First-principles data

Fe4RhCo3 (P4/mmm), at 9 GPa by PBEsol => relative volume change -3.691 %
hcp Co, biaxially strained by +1.2% in the (0001) plane by PET-OMat-S (machine-learned potential) (remark: without LO-TO splitting) => highest-frequency Γ mode without LO–TO splitting 265 cm-1
WC-type MoN, biaxially strained by +2.4% in the (0001) plane by PET-MAD-S 1.6 (machine-learned potential) => atomic volume 10 Å³ per atom [lab value: unstrained MoN (P63mc): volume = 10.01 Å³/atom (diffraction)]
SnGe5N8 (Pm) by PBE => theoretical energy gap 1.7 eV
CeRu2Si2 (I4/mmm) by PBEsol => lattice parameter along the a axis 4.155 angstrom, c-axis lattice parameter 9.595 angstrom, ρ 7.989 g/cm3, ⟨dNN⟩ 2.530 angstrom, distance from silicon to the closest atom in its first coordination shell 2.369 angstrom, longest Si–neighbour distance in the first coordination sphere 2.519 angstrom [lab value: a = 4.185, c = 9.794 Å (diffraction)]
RuFeAl2 (P4/mmm), at 2 GPa by PBEsol (remark: doubtful) => magnetic moment 0.2 μ_B/atom
Ta2PbSiGe4 (P-42m), biaxially strained by -1% in the (001) plane by PET-MAD-S 1.6 (machine-learned potential) => strain energy per atom 0.889 meV/atom, mean in-plane stress σ∥ (positive = tensile) -0.520 GPa
rock-salt AgF (Fm-3m) by LDA => atomic volume 14 Å³ per atom [lab value: volume = 14.89 Å³/atom (diffraction)]